According to r²SCAN, TaTi2Mo5 in I4/mmm has a ΔE_f of -0.10 eV atom⁻¹. At the SOGGA level, Zn2TaN3 (zinc tantalum nitride) in Cmc2_1 shows a calculated bandgap energy of 2.17 eV. As measured, Zn2TaN3 (alloy, P63mc) has a band gap of 2.4 eV (film, UV-Vis absorption). According to r²SCAN, M'-type TaLuO4 (remark: without LO-TO splitting) has a highest phonon wavenumber at q = 0 (without LO–TO splitting) of 823 cm-1. At the r²SCAN level, chalcopyrite-type ZnGeP2 (biaxially strained by -1.5% in the (001) plane, cell otherwise fixed) shows an energy relative to the unstrained structure of 5.598 meV/atom and an average in-plane normal stress (+ tensile, − compressive) of -3.109 GPa. According to rMGGAC, Ag3NbS4 (silver niobium sulfide) in P-43m has a calculated minimum direct energy gap of 2.271 eV. According to r²SCAN+D3(BJ), Sb2S3 in P21/c has a ⟨d⟩ from the Sb site to its 3 NNs of 2.486 Å. At the GGA-PBEsol level, La3AlO (lanthanum aluminum oxide) in Pm-3m (applied [110]–[001] shear of +3.38%) shows a near-Fermi-level density of states (DOS, window half-width ≈ 0.2 eV) of 0.605 states/eV per atom, a free-carrier plasma energy averaged over all directions of 4.172 eV, a ⟨ρλ⟩ (orientational average) of 15.71 10⁻¹⁶ Ω m², an energy relative to the unstrained structure of 3.344 meV/atom and a shearing stress of 1.250 GPa. At the HISS level, Pt2Si (platinum silicide) in I4/mmm (applied [110]–[001] shear of +5.4%) shows a calculated bandgap energy of 0.00 eV. According to HISS+SOC, intermetallic YScNi4Ga2 in P-6m2 has a calculated bandgap energy of 0.00 eV. At the r²SCAN level, CaMgAgY in F-43m (+2.4% uniaxial strain along [110]) shows a mass per unit volume of 4.078 g/cc, a mean nearest-neighbor separation of 3.226 Å, a shortest bond length from Ag to its first coordination sphere of 3.220 Å, a longest Ag bond length in the first coordination shell of 3.295 Å and a mean lateral strain ε_lat of -0.621 %. According to GGA-PBEsol, rhombohedral NbKO3 (remark: without LO-TO splitting) has a highest phonon wavenumber at q = 0 (without LO–TO splitting) of 568 cm-1. In the lab, it shows a highest zone-centre phonon of 600 cm⁻¹ (A1(TO) frequency). According to r²SCAN+D4, TlLi2SbO4 in I-42m (using the Li2TlAsO4 cell parameters) has a calculated bandgap energy of 1.59 eV. At the r²SCAN+D3(BJ)-ATM level, In6NP5 in Pmm2 shows a ΔE_f of -0.26 eV atom⁻¹. According to DFT-LDA, intermetallic CoNi3Pd2 in P3m1 (remark: doubtful: it includes the strain energy of another functional's geometry) has a ΔE_f of 0.12 eV atom⁻¹. At the r²SCAN+SOC level, CaMg2VO4 (calcium magnesium vanadium oxide) in Cmmm (remark: not the ground state) shows a highest spin moment of any atom of 2.592 μ_B and a maximum magnitude of the site-projected orbital moment of 0.022 μ_B. At the GGA-PBEsol level, RaAu2Br6 in Immm shows a B_0 of 28 GPa.